Task: estimate the PET-OMAD-S (machine-learned potential) result for Ge5Si (Imm2) (-0.75% biaxial strain in the (001) plane).
Answer: softest optical mode frequency at q = 0 (negative if unstable) 76.46 1/cm

Task: estimate the TPSS result for silicon(IV) oxide (I4_1/amd, no. 141).
Answer: computed lowest direct bandgap 7.251 eV
Experiment gives SiO2 (P42/mnm) an optical gap of 8.75 eV (single crystal, 290 K, optical absorption threshold).

Task: estimate the r2SCAN result for NaAuBr2 (R-3m, no. 166) (pressurized to 0.5 GPa) (remark: doubtful).
Answer: c-axis lattice parameter 19.24 Å

Q: What does PET-OMat-S (machine-learned potential) give for carborundum (P3m1, no. 156)?
A: The volume is 10.9 Å3/atom.
When SiC (51-layer polytype, R3m) is measured, the volume is 10.34 Å³/atom (diffraction).